Band gap: theory against experiment

type-II clathrate Na3Si17. Calculations give 0.00 eV with r²SCAN and 0.00 eV with HSE. In the lab it is 0 eV (metallic, no gap).

defect chalcopyrite ZnIn2Se4. Calculations give 0.81 eV with rev-vdW-DF2, 2.22 eV with GW (G0W0 from r2SCAN), 0.92 eV with GGA-PBEsol, 1.50 eV with r²SCAN, 2.29 eV with HISS, 1.95 eV with HSE, 0.85 eV with LDA and 0.98 eV with GGA-PBE. Measurements give 1.82 eV (defect chalcopyrite, 298 K) and 1.74 eV (thiogallate, 300 K, indirect, optical).

AlP (F-43m). Calculations give 2.58 eV with dielectric-dependent hybrid r2SCAN, 2.27 eV with HSE and 1.86 eV with r2SCAN+rVV10. In the lab it is 2.43 eV (zinc blende, 298 K) and 2.52 eV (zincblende, 300 K, indirect).

La7Ni3 (P63mc). Calculations give 0.00 eV with r²SCAN, 0.00 eV with WC, 0.00 eV with optB88-vdW, 0.00 eV with AM05, 0.00 eV with GGA-PBE, 0.00 eV with LDA, 0.00 eV with optB86b-vdW and 0.00 eV with GGA-PBEsol. Measurements give 0 eV (hexagonal, a metal, no gap).

A15 Mo3Os. Calculations give 0.00 eV with LDA, 0.00 eV with r2SCAN+rVV10, 0.00 eV with OFR2, 0.00 eV with GGA-PBE, 0.00 eV with GGA-PBEsol, 0.00 eV with r²SCAN, 0.00 eV with PBEsol+SOC and 0.00 eV with TPSS. In the lab it is 0 eV (A15, a metal, no gap).

UPd2Ga (Pnma). Calculations give 0.00 eV with r²SCAN. In the lab it is 0 eV (YPd2Si type, a metal, no gap).

Cd2Ta2O7 (Fd-3m). Calculations give 4.36 eV with PBE0, 2.65 eV with r²SCAN, 2.00 eV with GGA-PBEsol, 1.89 eV with LDA, 4.22 eV with DD-r2SCANH with spin-orbit coupling, 2.12 eV with GGA-PBE, 4.72 eV with r2SCAN0 and 3.64 eV with HSE. Measurements give 3.35 eV.

Nb2Pt (P42/mnm). Calculations give 0.00 eV with r²SCAN. Experiment gives 0 eV (a metal, no gap).

Cu2MnSnSe4 (I-4). Calculations give 0.95 eV with HSE, 0.22 eV with r2SCAN+rVV10 and 0.25 eV with r²SCAN. Experiment gives 0.88 eV (kesterite, direct).

3R-CaSi2 (R-3m). Calculations give 0.00 eV with vdW-DF, 0.00 eV with GGA-PBEsol, 0.00 eV with LDA, 0.00 eV with HSE, 0.00 eV with optB88-vdW, 0.00 eV with r²SCAN, 0.00 eV with PBE+D3(BJ) and 0.00 eV with GGA-PBE. Experiment gives 0 eV (3-layer polytype, metallic, no gap).

LaCd3P3 (P63/mmc). Calculations give 0.86 eV with r²SCAN, 1.13 eV with HSE and 0.80 eV with r2SCAN+rVV10. Measurements give 0.73 eV (hexagonal ScAl3C3-type, powder, diffuse reflectance).

V2GeN (P63/mmc). Calculations give 0.00 eV with HSE, 0.00 eV with r2SCAN+SOC, 0.00 eV with r²SCAN, 0.00 eV with MS-PBEl, 0.00 eV with PBEsol+DMFT, 0.00 eV with WC, 0.00 eV with rev-vdW-DF2 and 0.00 eV with GGA-PBEsol. Measurements give 0 eV (metallic, no gap).